Simulation summary

Calculations on BaCu2O2 in I41/amd, tetragonal (+1% biaxial strain in the (001) plane) with optB88-vdW yield a volume per atom of 17 Å^3/atom. In the lab, unstrained BaCu2O2 (I41/amd) shows a volume of 16.48 Å³/atom (diffraction). With PET-OMAD-S (machine-learned potential), we obtain for Ag3In in I4/mmm, tetragonal (+0.8% uniaxial strain along [001]) a volume per atom of 18 Å^3/atom. In the lab, unstrained Ag3In (Pm-3m) shows a volume of 17.79 Å³/atom (diffraction). Calculations on Ni3In2Te2 in C2/m, monoclinic (+1% biaxial strain in the (100) plane) with vdW-DF-C09 yield a volume per atom of 19 Å^3/atom. Calculations on Be2SnPbAs4 in I-4, tetragonal with DFT (r2SCAN) yield a volume per atom of 23 Å^3/atom. With DFT (r2SCAN), we obtain for Mo2GaC MAX phase in P63/mmc, hexagonal (-2.4% uniaxial strain along [0001]) a volume per atom of 13 Å^3/atom. With MACE-MPA-0 (machine-learned potential), we obtain for MnFeCo2Pb2 in Pmc21 a volume per atom of 16 Å^3/atom. Calculations on MgCd2ZnTe4 in R3m, rhombohedral (-1.5% biaxial strain in the (0001) plane) with PET-OMAD-S (machine-learned potential) yield a volume per atom of 32 Å^3/atom. With PET-MAD-S 1.6 (machine-learned potential), we obtain for Sr2PdLiAs2 in P-6m2 (+1% uniaxial strain along [010]) a volume per atom of 24 Å^3/atom. Calculations on Cs4Sr2Cl4IBr3 in Amm2 with DFT (PBEsol) yield a volume per atom of 41 Å^3/atom. With DFT (PBEsol), we obtain for Hf4NbN4 in I4/m a volume per atom of 12 Å^3/atom. Calculations on Cd4ZnS5 in R3m, rhombohedral (+1.6% biaxial strain in the (0001) plane) with DFT (r2SCAN) yield a volume per atom of 25 Å^3/atom. Calculations on C8H8Br4 in P21/c, monoclinic (+2.25% biaxial strain in the (001) plane) with r2SCAN+D3(BJ) yield a volume per atom of 14 Å^3/atom. Experimentally, unstrained C8H8Br4 (P21/c) has a volume of 13.40 Å³/atom (173 K, diffraction). With DFT (r2SCAN), we obtain for Ti3Ag2 in I4/mmm, tetragonal a volume per atom of 17 Å^3/atom. With MS-B86bl, we obtain for NdIrSb in I41md (at 3 GPa) a volume per atom of 23 Å^3/atom. Calculations on BaCaRuGaO6 in F-43m with DFT (r2SCAN) (remark: not the ground state) yield a volume per atom of 12 Å^3/atom. Calculations on Sc6ZnS2 in P-62m (P-62m order with 0% unlike pairs) with PET-OMat-S (machine-learned potential) yield a volume per atom of 19 Å^3/atom. With PET-MAD-S 1.6+D3(BJ) (machine-learned potential), we obtain for AgIn2AsS2 in I-4m2 a volume per atom of 25 Å^3/atom. With r2SCAN+rVV10, we obtain for Mn2Co2Pd2GaAl in P-4m2, tetragonal a volume per atom of 13 Å^3/atom. Calculations on KLaSn2O6 in P4/mmm, tetragonal with vdW-DF-cx yield a volume per atom of 14 Å^3/atom. Calculations on KTaO3 in Pm-3m, cubic (+1% biaxial strain in the (110) plane) with r2SCAN-L yield a volume per atom of 13 Å^3/atom. As measured, unstrained KTaO3 (Pm-3m) has a volume of 12.69 Å³/atom (298 K, diffraction). With DFT (PBEsol), we obtain for Sr3Rh7Cu2 in R-3m, rhombohedral (at 5 GPa) a volume per atom of 17 Å^3/atom. With DFT (PBEsol), we obtain for SrCu2O3 in Pmmn (-3% uniaxial strain along [001]) a volume per atom of 13 Å^3/atom. With MS-PBEl, we obtain for SrPd5 in F-43m, cubic a volume per atom of 18 Å^3/atom. As measured, SrPd5 (P6/mmm) has a volume of 18.37 Å³/atom (diffraction). Calculations on Ca2Ir4LiSi3 in P-4m2, tetragonal with SevenNet-l3i5 (machine-learned potential) yield a volume per atom of 17 Å^3/atom. Calculations on Ba2PtNiSb2 in P-6m2, hexagonal with HSEsol yield a volume per atom of 28 Å^3/atom. With PET-MAD-S 1.6 (machine-learned potential), we obtain for PbHg4S3Se2 in Imm2 a volume per atom of 29 Å^3/atom. Calculations on RuCo2NiAl4 in P4/mmm, tetragonal (+1.2% biaxial strain in the (100) plane) with SevenNet-0 (machine-learned potential) yield a volume per atom of 12 Å^3/atom. With DFT (r2SCAN), we obtain for InTa3Bi5 in P6/mmm, hexagonal (-2% biaxial strain in the (10-10) plane) a volume per atom of 28 Å^3/atom. With MACE-MPA-0 (machine-learned potential), we obtain for PbHfSiO5 in C2/c (+1.5% biaxial strain in the (100) plane) a volume per atom of 14 Å^3/atom. Calculations on PbZn4S3Se2 in C2/m, monoclinic with PET-OMAD-S (machine-learned potential) yield a volume per atom of 19 Å^3/atom. Calculations on Cu6Sn in R-3m, rhombohedral with BEEF-vdW yield a volume per atom of 14 Å^3/atom. Calculations on NiAgPd2In2 in P3m1, trigonal (-2% biaxial strain in the (11-20) plane) with hybrid DFT (HSE06) yield a volume per atom of 16 Å^3/atom.